When UPtAl (space group P6̄2m, hexagonal) is calculated with r2SCAN, the calculated band-gap energy is 0.00 eV. As measured, it has a band gap of 0 eV (a metal, no gap).

When Hf₃CAs (space group Cmcm, orthorhombic) is calculated with r2SCAN, the absorption cross section per unit volume of a small sphere in water from 400 to 700 nm is 16 μm²/μm³ and the absorption cross section per unit volume of a small sphere in water from 700 to 1350 nm is 5.2 μm²/μm³.

When Zn2SnO4 (space group P4122) is calculated with r2SCAN, the stiffness coefficient c11 is 264 GPa, the stiffness coefficient c12 is 97.2 GPa, the stiffness coefficient c13 is 134 GPa, the stiffness coefficient c33 is 222 GPa, the stiffness coefficient c44 is 83.4 GPa and the stiffness coefficient c66 is 44.0 GPa.

We ran r2SCAN on AlPS4 (space group I-4) and found that its stiffness coefficient c11 is 49.7 GPa, its stiffness coefficient c12 is 1.6 GPa, its stiffness coefficient c13 is 25.6 GPa, its stiffness coefficient c33 is 46.4 GPa, its stiffness coefficient c44 is 29.7 GPa and its stiffness coefficient c66 is 15.6 GPa.

When Ac₄FeOS₆ (space group Cm, monoclinic) is calculated with r2SCAN, the Fe–S nearest-neighbor distance is 2.20 angstrom, the Ac–O nearest-neighbor distance is 2.45 angstrom and the Ac–S nearest-neighbor distance is 2.95 angstrom.

We ran r2SCAN on Ac4O4Se3 (space group Amm2) and found that its electron effective mass m* is 0.32 mₑ.

When CuNiS4 (space group C2/c) is calculated with r²SCAN+rVV10, the D(E_F) is 0.37 per eV per atom.

When KPuF4 (space group P4/mmm) is calculated with HSE06, the calculated band-gap energy is 3.63 eV.

We ran r2SCAN on the 193Ir Mössbauer spectrum of Ca₄Ir (space group I4₁/amd, tetragonal) and found that its Ir isomer shift relative to Ir metal is 2.46 mm/s.

We ran r²SCAN+rVV10 on BaMgS₂ (space group Pnma, orthorhombic) and found that its K_0 is 47 GPa.

We ran r2SCAN on Ni₂PdSe₄ (space group P1̄, triclinic) and found that its absorption cross section per unit volume of a small sphere in water from 400 to 700 nm is 25 μm²/μm³ and its absorption cross section per unit volume of a small sphere in water from 700 to 1350 nm is 5.3 μm²/μm³.

When Ni₂Fe₃Cr(PO₄)₆ (space group R3, rhombohedral) is calculated with r²SCAN+U, the K/μ is 2.35, the longitudinal acoustic velocity is 7.94 km/s, the transverse speed of sound is 4.14 km/s, the average speed of sound is 4.63 km/s, the θ_Debye is 605 K and the glass limit of κ_lat is 1.7 W/m·K.